DFT results

- GaF2 (gallium fluoride) in Cmc21: DFT-r2SCAN V/N 13.7 Å³ per atom
- NaYZnSe3 in R3m: r2SCAN+rVV10 V/N 24.4 Å³ per atom
- NiLi3NCl in Imm2: DFT-PBEsol V/N 16.0 Å³ per atom
- Gd2Ni3B6 in Cmmm: DFT-r2SCAN V/N 10.7 Å³ per atom
- TiO(SeO4) in Cc: r2SCAN+rVV10 V/N 12.8 Å³ per atom
- Y-Pd-Tl compound YPd2Tl in Fm-3m: DFT-r2SCAN V/N 19.6 Å³ per atom
- Au2HfIn in Fm-3m: DFT-r2SCAN V/N 19.1 Å³ per atom [experiment: volume 17.28 Å³/atom (diffraction)]
- K3PdF5 (potassium palladium fluoride) in Pnma: r2SCAN+rVV10 V/N 17.8 Å³ per atom
- cubic sodium chlorate: DFT-r2SCAN V/N 14.0 Å³ per atom [experiment: volume 14.18 Å³/atom (diffraction)]
- PbGe4Se5 in R3m: r2SCAN+rVV10 V/N 24.0 Å³ per atom
- Cu4TiTe4 (copper titanium telluride) in P-43m: DFT-HSE06 V/N 24.3 Å³ per atom
- Mg-Pd-Cu-Be compound MgPdCuBe in P4/nmm: DFT-PBEsol V/N 12.7 Å³ per atom
- erbium niobate (ErNbO4) in Cmc21: DFT-r2SCAN V/N 13.0 Å³ per atom
- CaSeO2 in P3: optB86b-vdW V/N 17.9 Å³ per atom
- NaCd4P3 (sodium cadmium phosphide) in R-3m: rev-vdW-DF2 V/N 22.7 Å³ per atom
- CaMgPd2H6 (calcium magnesium palladium hydride) in Fm-3m: DFT-PBEsol V/N 9.4 Å³ per atom